| compound | symmetry | system | method | remark | result | expt. |
|---|---|---|---|---|---|---|
| tetragonal BiLu2O2PPd2 | P4mm, no. 99 | with the lattice vectors of La2Pd2PBiO2 | r²SCAN | - | density of states within about 0.2 eV of the Fermi energy 0.587 states/eV per atom | - |
| trigonal AlAs2In3Sb2 | P3m1, no. 156 | at a pressure of 4 GPa | r²SCAN | - | minimum optical phonon frequency ω_min at the Γ point (imaginary modes negative) 21.28 cm^-1 | - |
| monoclinic Au3Cl3Cs3KRb2 | Cm, no. 8 | - | r2SCAN+D4 | - | electron band mass 0.45 mₑ | - |
| orthorhombic scandium digermanide | Cmcm, no. 63 | - | GGA-PBEsol | - | minimum optical phonon frequency ω_min at the Γ point (imaginary modes negative) 87.54 cm^-1 | - |
| SnPb3S3Se | Cm | - | HSE | doubtful: it includes the strain energy of another functional's geometry | enthalpy of mixing ΔH_mix from the C2/m end members Pb4S3Se and Sn4S3Se 8.600 meV atom⁻¹ | - |
| cubic MgPtPdAl intermetallic | F-43m, no. 216 | - | r²SCAN | - | theoretical band gap Eg 0.0 eV | - |
| Mn3AsTe4 | I-42m | - | r²SCAN | not the ground state | density of states within about 0.2 eV of the Fermi energy 0.510 states/eV per atom; spin polarisation in the vicinity of the Fermi level -99.56 %; max. atomic spin moment ms 4.515 μB | - |
| hexagonal titanium palladium indium carbide (Ti4PdInC2) | P-6m2, no. 187 | - | GGA-PBEsol | - | formation enthalpy -0.7 eV/atom | - |
| monoclinic indium gallium arsenide (InGaAs2) | Cm, no. 8 | - | M05 | - | theoretical band gap Eg 1.3 eV | Ga0.5In0.5As (alloy, F-43m): band gap 0.72 eV (polycrystal, 300 K, direct, n = 5e16 to 2.5e18 cm-3, photoconductivity) |
| Ba2CuO3 | Immm | -1% uniaxial strain along [001] | r2SCAN+rVV10 | - | atomic volume 17 Å^3/atom | - |
| monoclinic manganese ruthenium phosphide (MnRuP4) | P2/m, no. 10 | - | MACE-MPA-0 (machine-learned potential) | - | K0 161 GPa | - |
| cubic Ba2MnO6Te | Fm-3m, no. 225 | - | HSE | not the ground state | unit-cell edge length a 8.220 Å; density ρ 6.616 g cm⁻³; ⟨dNN⟩ 2.150 Å | a = 8.226 Å (diffraction) |